- C6H13Cl3CoN2 in P21: r²SCAN+rVV10 enthalpy of formation -0.3 eV per atom
- cesium molybdenum fluoride CsMoF5 in C2/c, #15: HSE06 calculated Eg 2.8 eV
- Zn2GaAl4 in R-3m: r²SCAN D(EF) 0.32 per eV per atom
- Re4Ge7 in P-4c2: r²SCAN Re 5d electron count per atom (filled states) 6.3, occupied Re 5d band centre relative to the VBM -2.96 eV, Ge 4s electron count per atom (filled states) 1.3, occupied Ge 4s band centre relative to the VBM -9.44 eV, Ge 4p electron count per atom (filled states) 2.6, occupied Ge 4p band centre relative to the VBM -4.78 eV
- FrNiInF6 in Imma: r²SCAN+U mean atomic volume 17 Å3/atom
- titanium niobium tin carbide TiNbSnC in P-3m1, #164: r²SCAN ε2^inter(3 eV) 16, ε2^inter(5 eV) 13
- Ti2Pt2GaAl in P-6m2: r²SCAN Ti 3d electron count per atom (filled states) 2.8, centre of gravity of the occupied Ti 3d states with respect to the Fermi energy -2.10 eV, Pt 5d electron count per atom (filled states) 8.9, centre of gravity of the occupied Pt 5d states with respect to the Fermi energy -4.20 eV, Ga 4s electron count per atom (filled states) 1.2, centre of gravity of the occupied Ga 4s states with respect to the Fermi energy -7.53 eV
- Fe3(P2O7)2 in P1: r²SCAN+U mean atomic volume 13 Å3/atom [measured: Fe3(P2O7)2 (Pnma): volume 13.26 Å³/atom (293 K, diffraction)]